DFT results

HSE06+D3(BJ) run on tetragonal BeSe [No. 129] finished: calculated minimum direct band gap = 3.506 eV [experiment: BeSe (zincblende, F-43m): smallest direct gap = 5.5 eV (direct gap at zone centre)]
vdW-DF3-opt2 run on monoclinic LaNa2S3ScSe [No. 6], -1% biaxial strain in the (010) plane finished: calculated minimum direct band gap = 1.787 eV
B3PW91 run on BaPbTe2 [R-3m] finished: calculated minimum direct band gap = 2.622 eV
PBEsol+SOC run on tetragonal LaO4Ta [No. 88], at 1.5 GPa finished: calculated minimum direct band gap = 4.707 eV
HSE12s+SOC run on Sb2Se2Te [R-3m], -1% uniaxial strain along [11-20] finished: calculated minimum direct band gap = 0.458 eV
PBE0 run on orthorhombic AlN4Sc2Y [No. 47] finished: calculated minimum direct band gap = 2.030 eV
HSE06 run on cubic Cs2Te [No. 225] finished: calculated minimum direct band gap = 2.992 eV [experiment: Cs2Te (Pnma): band gap = 3.3 eV]
DD-RSH-CAM run on perovskite KO3Ta, +1.8% shear strain between [001] and [110] finished: calculated minimum direct band gap = 5.262 eV [experiment: unstrained KO3Ta (Pm-3m): smallest direct gap = 4.15 eV (295 K, spectroscopic ellipsometry)]
HISS run on Zr3N4 [R-3m] finished: calculated minimum direct band gap = 2.598 eV [experiment: Zr3N4 (cubic Th3P4 type, I-43d): band gap = 1.6 eV (direct; spectroscopy combined with theory, soft X-ray spectroscopy)]
HSE06 run on orthorhombic BaMg2O3 [No. 71], at 8 GPa finished: calculated minimum direct band gap = 5.151 eV
r2SCAN+SOC run on wolframite InO4Ta [No. 13], +1% uniaxial strain along [010], other dimensions held finished: calculated minimum direct band gap = 4.395 eV
r2SCAN run on rhombohedral Pb3Se3SnTe [No. 160] finished: calculated minimum direct band gap = 0.541 eV
HSE06 run on Cu2InGaSe4 [I-4], -1% uniaxial strain along [110] finished: calculated minimum direct band gap = 1.069 eV
HSE06 run on hexagonal ClLi [No. 194] finished: calculated minimum direct band gap = 6.960 eV [experiment: ClLi (rock-salt, Fm-3m): band gap = 9.5 eV (approximate)]
DD-r2SCANH run on ZrTiGe2O8 [Immm], at 5 GPa finished: calculated minimum direct band gap = 3.930 eV
HSE06 run on BiScS3 [P21/m] finished: calculated minimum direct band gap = 2.368 eV, harmonic average of the effective mass of holes over crystal directions = 0.546 m_0
HSE06 run on orthorhombic CuPS [No. 62] (remark: doubtful) finished: calculated minimum direct band gap = 0.724 eV
GW (G₀W₀@HSE06) run on herzenbergite (SSn), +3% biaxial strain in the (100) plane (remark: doubtful: the result may owe much to the strain of another method's geometry) finished: calculated minimum direct band gap = 1.966 eV [experiment: unstrained SSn (orthorhombic, Pnma): smallest direct gap = 1.3 eV (bulk)]
Hartree-Fock run on monoclinic F6MgTi [No. 12] finished: calculated minimum direct band gap = 17.97 eV
r2SCAN run on tetragonal F4SrZn [No. 88] finished: calculated minimum direct band gap = 5.918 eV
HSE06 run on orthorhombic Ag2GeSeTe2 [No. 36], on the lattice of Ag2GeTe2S finished: calculated minimum direct band gap = 0.931 eV
B3LYP run on orthorhombic Mg4O5Zn [No. 71] finished: calculated minimum direct band gap = 5.897 eV
r2SCAN run on orthorhombic In2O4Sr [No. 62], +2.4% uniaxial strain along [001], other dimensions held finished: calculated minimum direct band gap = 2.500 eV [experiment: unstrained In2O4Sr (tunnel structure, Pnma): band gap = 3.6 eV]
HSE06 run on tetragonal NaSTl [No. 129] finished: calculated minimum direct band gap = 1.926 eV
HSE06 run on orthorhombic Bi2OS2 [No. 72], +1.5% shear strain between [100] and [001] finished: calculated minimum direct band gap = 2.297 eV [experiment: unstrained Bi2OS2 (tetragonal layered, CeOBiS2 type, P4/nmm): band gap = 0.99 eV (powder, diffuse reflectance)]
mBEEF run on trigonal Cl6CsSnY [No. 149], -2.25% biaxial strain in the (0001) plane, other dimensions held finished: calculated minimum direct band gap = 4.360 eV
LDA run on orthorhombic CdCu2S2Se2Sn [No. 42] (remark: doubtful: the gap is so narrow that the bands may be crossed or inverted) finished: calculated minimum direct band gap = 0.017 eV
LDA (VWN) run on HfS3 [P21/m], -4.5% uniaxial strain along [010] finished: calculated minimum direct band gap = 0.559 eV [experiment: HfS3 (monoclinic ZrSe3-type, P21/m): smallest direct gap = 2.3 eV (nanostructure, UV-vis-NIR absorption)]
HSE06 run on MgTe [P42/mnm], at 1.5 GPa finished: calculated minimum direct band gap = 3.420 eV [experiment: MgTe (F-43m) at ambient pressure: band gap = 3.67 eV (2 K)]
HSE06 run on orthorhombic Si4Sn [No. 44] finished: calculated minimum direct band gap = 0.964 eV
PBEsol run on wurtzite BeS [No. 186], +2% biaxial strain in the (0001) plane, other dimensions held finished: calculated minimum direct band gap = 4.778 eV
MS2 run on orthorhombic BaO3Ti [No. 38], +0.75% shear strain between [001] and [010] finished: calculated minimum direct band gap = 3.072 eV [experiment: unstrained BaO3Ti (P4mm): smallest direct gap = 3.05 eV (298 K, optical absorption)]